DFT results

Crystal & Symmetry & Method & Mean atomic volume [Å^3/atom] & experiment \\
\hline
C4H6CoO6 & P21/c, No. 14 & r2SCAN+U+rVV10 & 9 & volume 10.03 Å³/atom (293 K, diffraction) \\
CsCu5Se3 & Pmma, No. 51 & r2SCAN meta-GGA & 21 & volume 20.49 Å³/atom (300 K, diffraction) \\
YGa2BO6 & C2/c, No. 15 & r2SCAN meta-GGA & 11 & - \\
Ba3BiI3 & Pm-3m & r2SCAN+rVV10 & 49 & - \\
CaBi2O4 & R-3m, No. 166 & r2SCAN+rVV10 & 18 & - \\
LaIrC & P42/mmc & r2SCAN meta-GGA & 19 & - \\
(NH4)3Al2(PO4)3 & C2/c & r2SCAN meta-GGA & 9 & volume 8.77 Å³/atom (293 K, diffraction) \\
Sr3Ag2As4 & C2/m & r2SCAN+rVV10 & 25 & - \\
Y4Ir2InGe4 & C2/m & r2SCAN meta-GGA & 20 & - \\
SnGeS2 & Pmm2, No. 25 & r2SCAN meta-GGA & 23 & - \\
BaNi2F8 & C2 & r2SCAN+U & 14 & - \\
KSb & P21/c, No. 14 & r2SCAN+rVV10 & 37 & volume 37.39 Å³/atom (diffraction) \\